{"formula": "CdGaSbTe", "sg": "R3m", "xc": "r2SCAN", "remark": "without spin-orbit coupling", "calculated band gap Eg [eV]": 0.25}
{"formula": "Ca2ScPt7P3", "sg": "I-4m2", "xc": "r2SCAN", "calculated band gap Eg [eV]": 0.00}
{"formula": "LiInS2", "sg": "R-3m", "xc": "HSE06", "calculated band gap Eg [eV]": 2.63, "experiment": "LiInS2 (Pna21): band gap 3.6 eV"}
{"formula": "Be2Si3CN4", "sg": "C2", "xc": "HSE06", "calculated band gap Eg [eV]": 3.77}
{"formula": "NiGeSe", "sg": "P213", "xc": "HSE06", "calculated band gap Eg [eV]": 0.00}
{"formula": "Ta2V4O9", "sg": "P-3c1", "xc": "HSE06", "calculated band gap Eg [eV]": 2.25}
{"formula": "ordered Ga0.75Al0.25N", "sg": "Pmn21", "xc": "an optimally tuned hybrid with spin-orbit coupling", "calculated band gap Eg [eV]": 4.24, "experiment": "Ga0.75Al0.25N (alloy): optical gap 4.2 eV (film, nanostructure, 10 K, approximate absorption edge, waveguide layer in GaN quantum dot heterostructure, photoluminescence excitation)"}
{"formula": "TiSnO3", "sg": "R3m", "xc": "HSE06", "calculated band gap Eg [eV]": 2.74, "experiment": "TiSnO3 (R-3): band gap 1.82 eV (powder, diffuse reflectance)"}
{"formula": "Ag2Cu4Ta2TeSe7", "sg": "Cm", "xc": "HSE06", "calculated band gap Eg [eV]": 2.15}
{"formula": "ReBO4", "sg": "I41/amd", "xc": "HSE06", "calculated band gap Eg [eV]": 0.96}
{"formula": "2H-WSe2", "sg": "P63/mmc", "xc": "optB86b-vdW", "calculated band gap Eg [eV]": 0.97, "experiment": "band gap 1.2 eV (layer-type)"}
{"formula": "Al2SbAs", "sg": "I-42d", "xc": "HSE06", "calculated band gap Eg [eV]": 1.83}
{"formula": "Cs4Cd2GeSiTe8", "sg": "Cc", "xc": "HSE06", "calculated band gap Eg [eV]": 1.33}
{"formula": "NbTeSe4", "sg": "P21/c", "xc": "vdW-DF3-opt2", "calculated band gap Eg [eV]": 0.00}
{"formula": "Hf2TiNb3O9N3", "sg": "P21", "xc": "HSE06", "calculated band gap Eg [eV]": 3.25}
{"formula": "LiBiSnS4", "sg": "P4/nnc", "xc": "HSE06", "calculated band gap Eg [eV]": 2.18}